DFT results

Calculations on GeSi₄C (space group #156) with r²SCAN yield a density of states within about 0.4 eV of the Fermi level of 0.213 states/eV per atom. Measurements on MnSe (P63mc) find a volume of 24.70 Å³/atom (diffraction). With PBEsol, we obtain for MnSe (space group #194) (remark: doubtful) a volume of 17.7 Å³/atom. Measurements on unstrained AlCu (C2/m) find a volume of 14.03 Å³/atom (diffraction). Calculations on η2-AlCu (space group #12) (+0.75% equibiaxial strain in (001)) with EAM (force field) yield a volume of 13.5 Å³/atom. Calculations on Mn2N (space group P-31m) with HSE06 (remark: doubtful) yield an elastic constant C44 of 52.41 GPa, a Poisson's ratio (Hill average) of 0.281, a longitudinal speed of sound in a polycrystal of 6.303 km/s, a transverse speed of sound in a polycrystal of 3.478 km/s and an elastic Debye temperature of 485.1 K. With optPBE-vdW, we obtain for MgFeCl₆ (space group #148) a largest spin moment on one atom of 3.206 μB. Calculations on RuMo₄Ni (space group #156) (external pressure of 7.5 GPa) with SOGGA yield a calculated band gap of 0.00 eV. Calculations on KLaNb₂O₆ (space group #121) with vdW-DF-C09 yield a density of states within about 0.2 eV of the Fermi level of 0.280 states/eV per atom. Calculations on Sc4BiS3 (space group I4/mmm) (-1% uniaxial strain along [110]) with r²SCAN yield a calculated band gap of 0.00 eV. With PBEsol, we obtain for HoTlSe2 (space group R-3m) (remark: doubtful) a density of states within about 0.2 eV of the Fermi level of 1.665 states/eV per atom. With PBEsol, we obtain for Ti2Mo2Ru (space group I4/mmm) (-2.4% uniaxial strain along [100]) a volume of 14.6 Å³/atom. Calculations on HfTi₂Te₆ (space group #162) (+2.4% (0001) biaxial strain, out-of-plane dimension fixed) with r2SCAN+D3(BJ) (remark: doubtful: the average over energy may be far from the value at the Fermi level itself, and can even change the other way) yield a density of states within about 0.2 eV of the Fermi level of 0.416 states/eV per atom. With TASK, we obtain for Zr5SSe9 (space group P3m1) (-3% biaxial strain in the (0001) plane, other dimensions held) a calculated smallest direct gap of 1.415 eV. With r2SCAN+D4, we obtain for C₇H₄Cl₂O (space group #4) (-3% equibiaxial strain in (001)) a mean electron effective mass of 3.67 m_e. With SOGGA, we obtain for CoPt₇ (space group #139) (-0.8% equibiaxial strain in (001)) a volume of 14.3 Å³/atom. With r2SCAN+D3(BJ), we obtain for TiSn2Pt2Se10 (space group C2/m) a lattice constant a of 32.32 Å, a lattice constant b of 3.734 Å, a lattice constant c of 5.917 Å, a density of 6.815 g/cm³, a mean distance to the nearest neighbour of 2.558 Å and a β of the conventional cell of 90.11 °. Calculations on AuAlSiSe₄ (space group #82) with HISS yield a mean electron effective mass of 0.21 m_e. Calculations on delafossite ScCuO₂ (space group #166) with r²SCAN yield an elastic constant C33 of 394.2 GPa, an elastic constant C44 of 18.45 GPa, a Poisson's ratio (Hill average) of 0.358, a longitudinal speed of sound in a polycrystal of 6.820 km/s, a transverse speed of sound in a polycrystal of 3.209 km/s and an elastic Debye temperature of 459.4 K. When ScSb (Fm-3m) is measured, the volume is 25.05 Å³/atom (diffraction). With HSE06, we obtain for rock-salt ScSb (space group #225) a volume of 25.2 Å³/atom. Calculations on TiGe (space group Cmmm) with HSE06 yield a density of states within about 0.2 eV of the Fermi level of 0.325 states/eV per atom and a mean Fermi velocity of 4.859 10⁵ m/s. With SCAN+rVV10, we obtain for GaSbO4 (space group P2/c) a volume of 10.5 Å³/atom. Calculations on C₁₂Cl₈N₄Se₂ (space group #12) with r2SCANh (remark: doubtful: a missing or small moment may come from starting with too little spin, or none) yield a calculated band gap of 0.57 eV. Calculations on Al₅N₃PAs (space group #44) (-0.5% equibiaxial strain in (010)) with r²SCAN yield a longest distance from As to its first shell of neighbours of 2.344 Å. With rVV10, we obtain for C₈H₇NO₂ (space group #4) a formation energy of -0.30 eV/atom. Calculations on NaScTe₂ (space group #194) with PBEsol yield an elastic constant C33 of 58.53 GPa, an elastic constant C44 of 10.72 GPa, a Poisson's ratio (Hill average) of 0.296, a longitudinal speed of sound in a polycrystal of 3.498 km/s, a transverse speed of sound in a polycrystal of 1.882 km/s and an elastic Debye temperature of 204.8 K.